Computed values

Crystal & Space group & System & Functional & Remark & Result & experimental value \\
\hline
tetragonal Ba2SeS & P4/mmm & +3.6% biaxial strain in the (001) plane & PBEsol & - & computed bandgap 1.86 eV & - \\
YGaAl4N6 & Cm & - & PBEsol & - & conduction-band effective mass 0.27 m_e & - \\
tetragonal Sr2TiNbO6 & P4/mmm & - & r2SCAN & - & atomic volume 12.6 Å³ per atom & - \\
tetragonal HfZr2TiO8 & P-42m & - & r2SCAN0 & - & computed bandgap 6.17 eV & - \\
tetragonal Ba2SnTiO6 & P4/mmm & at 8 GPa & PBE & - & lattice constant a 5.699 Å; lattice constant c 4.051 Å; ρ_calc 6.780 g/cc; mean nearest-neighbor separation 2.156 Å; average Sn-site bond length (6 nearest neighbors) 2.057 Å & - \\
VNbO4 & Cmmm & spins alternating (001) planes & PBEsol & - & atomic volume 10.7 Å³ per atom & - \\
monoclinic Cr7Cd2Sn6 & P2/m & - & PBE & - & lattice constant a 5.655 Å; b 4.470 Å; lattice constant c 12.05 Å; conventional unit cell angle β 98.50 ° & - \\
CsLuS2O8 & C2/m & +1% biaxial strain in the (100) plane & PBE+D3 & - & computed direct band gap 5.596 eV & - \\
orthorhombic AlB3N4 & Pmm2 & - & HSE06@PBE & - & computed bandgap 3.93 eV & - \\
monoclinic Ga3Al3NP5 & Cm & +1% uniaxial strain along [010] & PBE0@PBE & - & computed bandgap 1.38 eV & - \\
HfZrN2 & Pmmn & - & PBEsol & - & electronic DOS in a window of about ±0.4 eV centered on the Fermi energy 0.254 states/eV per atom; energy relative to the ordered P-6m2 structure -0.227 meV per atom & - \\
HfSe2 & Pa-3 & - & HSE06 & doubtful: the step to a band edge, which was taken from another method's bands, may not hold here & computed bandgap 0.62 eV & HfSe2 (1T octahedral layered, P-3m1): band gap 1.13 eV \\
tetragonal PbSrSn2O6 & P4/mmm & - & PBEsol & - & computed direct band gap 2.275 eV & - \\
Zr2Se3S & - & sheet, +3% biaxial strain in its plane & PBE0@PBE & - & computed bandgap 2.38 eV & - \\
Bi2SeTe2 & R-3m & - & vdW-DF-cx & - & formation enthalpy -0.33 eV per atom & formation enthalpy -112 kJ/mol \\
scheelite HfGeO4 & - & - & rev-vdW-DF2 & doubtful & reciprocal of the direction-averaged inverse hole effective mass 3.925 m_e & - \\
rhombohedral MgGeN2 & R-3m & - & LDA & - & conduction-band effective mass 0.39 m_e & - \\
SnGe3Si2N8 & Pm & +1.6% uniaxial strain along [100] & HSE06@PBE & - & computed bandgap 3.54 eV & - \\
TaCo4Al & P-3m1 & no spin & LDA & doubtful: it includes the strain energy of another functional's geometry & E − E(FM start) 0.94 meV per Co atom & - \\
CuGaO2 & P3m1 & at 6 GPa & r2SCAN+D4 & - & avg. Fermi velocity v_F 1.132 10⁵ m/s & - \\
tetragonal ScNbO4 & P-4m2 & - & PBE & - & atomic volume 10.8 Å³ per atom & - \\
orthorhombic NbTi3O8 & Pmm2 & -2.4% biaxial strain in the (010) plane & PBE & - & atomic volume 17.4 Å³ per atom & - \\
monoclinic In3Al5Sb8 & Cm & +2% biaxial strain in the (010) plane & PBEsol & - & energy relative to the unstrained structure 7.424 meV per atom; average in-plane stress (tensile positive) 1.885 GPa & - \\
triclinic RbAgIn2Br8 & P-1 & at 1 GPa & r2SCAN & - & lattice constant a 6.846 Å; b 7.319 Å; lattice constant c 7.402 Å; ρ_calc 4.862 g/cc; mean nearest-neighbor separation 2.703 Å; shortest bond length from In to its first coordination sphere 2.567 Å & - \\